Computed values

GW (G0W0 from HSE06) predicts that C₈H₁₀N₂O₆ in No. 1 has a calculated bandgap of 6.50 eV.
HSE06 predicts that Pb₂Ni₂Sr in No. 139 has a calculated bandgap of 0.00 eV.
PBEsol predicts that Mg2Hf2Zr in I4/mmm has a calculated bandgap of 0.00 eV.
HSEsol predicts that CoIr₂Nb in No. 123 has a calculated bandgap of 0.00 eV.
PBEsol predicts that ZnAlSbO in No. 129 has a calculated bandgap of 0.00 eV.
PBE0-1/3 predicts that AgBC₄PN₃ in No. 160 (uniaxial strain ε = -2.4% along [112̄0]) has a calculated bandgap of 6.44 eV.
PBEsol gives CdIn₂CaCl₆ in No. 146 (remark: doubtful: two programs disagree under PBEsol) a calculated bandgap of 3.19 eV.
GW (G0W0 from PBE) gives WMoZrO₈ in No. 8 (pressure: 3 GPa) a calculated bandgap of 4.59 eV.
LC-ωPBE gives Ag4Zn2TiGeS8 in C2 a calculated bandgap of 7.40 eV.
HSE12s gives CuNi₇N₂ in No. 123 a calculated bandgap of 0.00 eV.
When Sr2SnO4 (Cmce) at ambient pressure is measured, the optical gap is 4.6 eV (roughly, at an unstated temperature, by optical absorption). r2SCAN predicts that Ruddlesden-Popper strontium orthostannate in No. 139 (pressure: 3 GPa) has a calculated bandgap of 3.75 eV.
optB88-vdW predicts that C₆H₁₀Br₂N₂Pt in No. 14 has a calculated bandgap of 2.60 eV.
HSE06 gives SnCuNa₂Cl₆ in No. 146 (pressure: 1 GPa) a calculated bandgap of 0.00 eV.
r2SCAN gives CdLi₂GeTe₄ in No. 121 a calculated bandgap of 1.08 eV.
PBEsol+D3(BJ) predicts that Zn₃MgSeTe₃ in No. 156 (using the MgCd₃SeTe₃ cell parameters) has a calculated bandgap of 0.36 eV.
HSE06 gives Co₇Rh in No. 187 (+2.4% (112̄0) biaxial strain) a calculated bandgap of 0.00 eV.